Simulation summary

Task: estimate the DFT-r2SCAN result for In2CS (P-4m2, tetragonal).
Answer: average volume per atom 20.8 Å³ per atom

Task: estimate the DFT-PBEsol result for InGa2AlSb4 (Amm2, orthorhombic).
Answer: average volume per atom 30.2 Å³ per atom

Q: What does EAM (force field) give for NiAl4 (I4/mmm)?
A: The average volume per atom is 15.6 Å³ per atom.

Task: estimate the r²SCAN-L result for AgSnSb (Ima2, orthorhombic).
Answer: average volume per atom 24.5 Å³ per atom

Q: What does DFT-PBEsol give for CsAlC2S5O (P1, triclinic)?
A: The average volume per atom is 21.4 Å³ per atom.

Task: estimate the DFT-r2SCAN result for Ruddlesden–Popper Sr3Ti2O7 (I4/mmm) (+0.8% biaxial strain in the (001) plane).
Answer: average volume per atom 13.0 Å³ per atom
In experiments on unstrained Sr3Ti2O7 (I4/mmm), the volume is 12.92 Å³/atom (diffraction).

Task: estimate the HSEsol result for Al4Sb3As (R-3m, rhombohedral) (pressurized to 6 GPa).
Answer: average volume per atom 20.1 Å³ per atom

Task: estimate the DFT-r2SCAN result for Mg2HgZn2Se5 (I-4m2, tetragonal) (pressurized to 1.5 GPa).
Answer: average volume per atom 24.8 Å³ per atom

Task: estimate the DFT (LDA) result for Cr3Si-type Nb3Rh.
Answer: average volume per atom 16.3 Å³ per atom
As measured, it has a volume of 16.73 Å³/atom (diffraction).

Task: estimate the DFT-r2SCAN result for Ba2Lu2O5 (P4/mmm) (+3% biaxial strain in the (001) plane).
Answer: average volume per atom 17.8 Å³ per atom

Task: estimate the PET-OMAD-S (machine-learned potential) result for GaAl3As2PSb (Pm) (+0.5% biaxial strain in the (001) plane).
Answer: average volume per atom 23.9 Å³ per atom

Task: estimate the DFT-HSE06 result for TaTiC2 (P4/mmm, tetragonal).
Answer: average volume per atom 10.5 Å³ per atom

Task: estimate the DFT (LDA) result for SiGeS4 (P21, monoclinic).
Answer: average volume per atom 21.9 Å³ per atom

Task: estimate the DFT-HSE06 result for RaCd2Sb2 (P-3m1, trigonal).
Answer: average volume per atom 34.0 Å³ per atom

Task: estimate the PET-OMat-S (machine-learned potential) result for Ba2InO3Br (P4/nmm, tetragonal) (+2% equibiaxial strain in (001)).
Answer: average volume per atom 21.5 Å³ per atom

Task: estimate the DFT-HSE06 result for CsNaPdO2 (C2/m, monoclinic).
Answer: average volume per atom 19.7 Å³ per atom

Q: What does DFT-r2SCAN give for ZrF4 (Fdd2)?
A: The average volume per atom is 14.7 Å³ per atom.
In experiments on ZrF4 (P42/m), the volume is 12.04 Å³/atom (293 K, diffraction).

Q: What does rSCAN give for magnesium orthogermanate (Fd-3m, cubic)?
A: The average volume per atom is 10.0 Å³ per atom.
When Mg2GeO4 (Fd-3m) is measured, the volume is 10.01 Å³/atom (diffraction).

Q: What does DFT-PBEsol give for InFeF6 (P-1, triclinic)?
A: The average volume per atom is 14.2 Å³ per atom.

Task: estimate the DFT-r2SCAN result for NaRa2O6Cl (Fm-3m, cubic).
Answer: average volume per atom 13.9 Å³ per atom

Task: estimate the r²SCAN+D3(BJ)+SOC result for GaAl3N2Sb2 (Cmm2).
Answer: average volume per atom 18.5 Å³ per atom

Q: What does LAK give for A15 Mo3Sn?
A: The average volume per atom is 17.2 Å³ per atom.

Q: What does DFT-PBEsol give for Cs2AlH5 (P4/mmm, tetragonal)?
A: The average volume per atom is 18.9 Å³ per atom.

Q: What does DFT-r2SCAN give for GeSi2C3 (Cm, monoclinic)?
A: The average volume per atom is 11.3 Å³ per atom.